Calculated properties

crystal  space group  system  experimental value  theory  mean atomic volume [Å³ per atom]
Mg1 O2 Sr1  R-3m  -  -  SevenNet-l3i5 (machine-learned potential)  13.5
Ga2 Ge4 O11  P-1  -  -  MACE-MPA-0+D3(BJ) (machine-learned potential)  14.8
Rb3La2P3  R-3m  -  -  revPBE  48.0
ordered ZnSe0.5Te0.5  R3m  -  -  DFT (PBEsol)  25.2
Pt1 Se4 Ti1  P-3m1  -1% biaxial strain in the (0001) plane  -  rev-vdW-DF2  21.3
La2 Ni1 Zn10  I4/mmm  -  -  DFT (PBE)  18.8
Li2 O3 Si1  Cmc2_1  -1.6% biaxial strain in the (100) plane  unstrained Li2 O3 Si1 (Cmc21): volume 9.84 Å³/atom (diffraction)  PET-OMat-S (machine-learned potential)  9.9
Mn1 P2 Ru1  P2_1/m  -1.5% biaxial strain in the (100) plane  -  rev-vdW-DF2  12.1
O12 Pb1 Sb4 Sr1  P-31m  -  -  DFT (PBEsol)  14.5
Mo3 Se3 Te5 Zr1  Pm  +1.5% biaxial strain in the (001) plane  -  PBE+D3(BJ)  23.5
ordered GaAs0.4Sb0.6  R3m  -1% biaxial strain in the (0001) plane  -  DFT (PBEsol)  25.8
Bi2 O3  P-3m1  -  Bi2 O3 (P-421c): volume 16.91 Å³/atom (diffraction)  DFT (PBEsol)  15.2